Computed values

formula & space group & system & theory & result & experiment \\
\hline
CuAl3TaN5 & R3m, no. 160 & - & hybrid DFT (HSE06) & calculated energy band gap 1.5 eV & - \\
W2MoTe6 & Cmcm, no. 63 & - & r2SCAN+rVV10 & calculated energy band gap 0.9 eV & - \\
Tl3TaTe4 & I-43m, no. 217 & - & r2SCAN with spin-orbit coupling & valley splitting energy at the top of the valence band with the r2SCAN meta-GGA 0.000 meV & - \\
KMnH3 & P63/mmc, no. 194 & - & DFT (r2SCAN) & maximum local magnetic moment 2.94 Bohr magnetons; magnetization 0.61 T; magnitude of the spin polarization at the Fermi level 47 %; lowest energy among non-FM spin configurations, referenced to FM 6 meV per magnetic atom & - \\
Rb3Na2Ni2F12 & Cm, no. 8 & - & r2SCAN+U & density ρ 3.79 g/cm³; decomposition energy ΔEd (compound minus competing phases) 35 meV per atom & - \\
NaYO2 & I41/amd, no. 141 & - & DFT (r2SCAN) & average volume per atom 14 Å^3/atom & NaYO2 (C2/c): volume 13.62 Å³/atom (diffraction) \\
BiMg2AlO6 & R3, no. 146 & - & DFT (r2SCAN) & average volume per atom 11 Å^3/atom & - \\
CoMn5N4 & P4/mmm & - & DFT (r2SCAN) & formation energy from the elements -0.5 eV/atom & - \\
cubic Na2S & - & - & r2SCANh & formation energy from the elements -1.3 eV/atom & formation enthalpy -364.8 kJ/mol (298 K) \\
Ag2GeTe3 & Cc, no. 9 & - & hybrid DFT (HSE06) & average volume per atom 32 Å^3/atom & - \\
MnGeO3 ilmenite & - & - & r2SCAN+U & formation energy from the elements -2.0 eV/atom & - \\
In2Cr3O12 & C2, no. 5 & without spin polarization & DFT-PBE & density ρ 2.66 g/cm³; cohesive energy of the solid 4.81 eV/atom & - \\